First-principles data

When C$_{15}$H$_{17}$N$_3$O$_2$S (P$\bar{1}$, #2) is calculated with HSE, the theoretical E$_{gap}$ is 2.01 eV. When ordered Rb$_{0.5}$Na$_{0.5}$GaH$_4$ (R$\bar{3}$, #148) is calculated with HSE, the theoretical E$_{gap}$ is 6.30 eV. We ran r2SCAN+rVV10 on Tl4Te2Se5 (Cm) and found that its theoretical E$_{gap}$ is 0.65 eV. We ran HSE on Gd$_5$Co$_2$O$_{12}$ (P1, #1) and found that its theoretical E$_{gap}$ is 1.66 eV. We ran HSE on MnGaICl$_4$ (C2/m, #12) and found that its theoretical E$_{gap}$ is 3.72 eV. We ran r²SCAN on SrCaGaGe (Amm2, #38) and found that its theoretical E$_{gap}$ is 0.00 eV. When Zr$_2$NS (P6$_3$/mmc, #194) is calculated with HSE, the theoretical E$_{gap}$ is 0.00 eV. When NaLa$_4$AuO$_8$ (Cmmm, #65) is calculated with HSE, the theoretical E$_{gap}$ is 3.72 eV. We ran HSE on Tl$_3$PaV$_2$Se$_6$ (C2/m, #12) and found that its theoretical E$_{gap}$ is 1.37 eV. When Li$_4$RhO$_4$ (P$\bar{1}$, #2) is calculated with HSE, the theoretical E$_{gap}$ is 1.65 eV. When RbVCl3 (P63/mmc) is calculated with HSE, the theoretical E$_{gap}$ is 4.38 eV. When K$_2$ZnCoF$_6$ (Fm$\bar{3}$m, #225) is calculated with HSE, the theoretical E$_{gap}$ is 5.14 eV. When Mo$_3$SeCl$_7$ (Cm, #8) is calculated with r2SCAN+U+rVV10, the theoretical E$_{gap}$ is 2.55 eV. When CuIrS2 (P2/m) is calculated with HSE, the theoretical E$_{gap}$ is 1.01 eV. We ran HSE on Cs$_2$LiVO$_4$ (Cmc2$_1$, #36) and found that its theoretical E$_{gap}$ is 5.63 eV. When Cs2LiVO4 (Cmc21) is measured, the band gap is 3.7 eV (orthorhombic Cmc21, powder, UV-vis-NIR diffuse reflectance). We ran HSE on Ba$_5$Ta$_2$O$_9$Cl$_2$ (P6$_3$/mmc, #194) and found that its theoretical E$_{gap}$ is 4.99 eV. When CsKAuP (P21/m) is calculated with HSE, the theoretical E$_{gap}$ is 1.36 eV. We ran r²SCAN on Mg$_6$Ag$_3$Ga (P2$_1$/m, #11) and found that its theoretical E$_{gap}$ is 0.00 eV. We ran r²SCAN on RhIrPd (P$\bar{3}$m1, #164) and found that its theoretical E$_{gap}$ is 0.00 eV. When RbCoIrS$_3$ (P2$_1$/m, #11) is calculated with HSE, the theoretical E$_{gap}$ is 2.15 eV. When Li$_4$CoSnO$_6$ (C2, #5) is calculated with HSE, the theoretical E$_{gap}$ is 3.16 eV. When ordered Cs$_{1.5}$K$_{0.5}$ReO$_4$ (C2/m, #12) is calculated with HSE, the theoretical E$_{gap}$ is 2.24 eV. We ran HSE on AgMn$_7$O$_{12}$ (Im$\bar{3}$, #204) and found that its theoretical E$_{gap}$ is 0.00 eV. We ran HSE on Ba$_3$La$_3$Ti$_4$NbO$_{18}$ (R3m, #160) and found that its theoretical E$_{gap}$ is 3.99 eV. We ran r²SCAN on Am2O2Br (C2/m) and found that its theoretical E$_{gap}$ is 0.00 eV. When CuS$_2$Br (P2$_1$/c, #14) is calculated with HSE, the theoretical E$_{gap}$ is 1.70 eV. When La$_3$HfAs$_4$ (Cmmm, #65) is calculated with r2SCAN+rVV10, the theoretical E$_{gap}$ is 0.00 eV. When YCu$_2$GeSi (I4mm, #107) is calculated with r²SCAN, the theoretical E$_{gap}$ is 0.00 eV. When C$_{12}$H$_8$Cl$_2$N$_4$Pd (P2$_1$/c, #14) is calculated with r2SCAN+rVV10, the theoretical E$_{gap}$ is 1.70 eV. When inverse perovskite LiBaF$_3$ is calculated with HSE, the theoretical E$_{gap}$ is 8.75 eV. When it is measured, the band gap is 9.8 eV. When Zr3Pd4Ge4 (Immm) is calculated with r²SCAN, the theoretical E$_{gap}$ is 0.00 eV. When Rb$_2$LiRhH$_6$ (P$\bar{3}$m1, #164) is calculated with HSE, the theoretical E$_{gap}$ is 4.68 eV.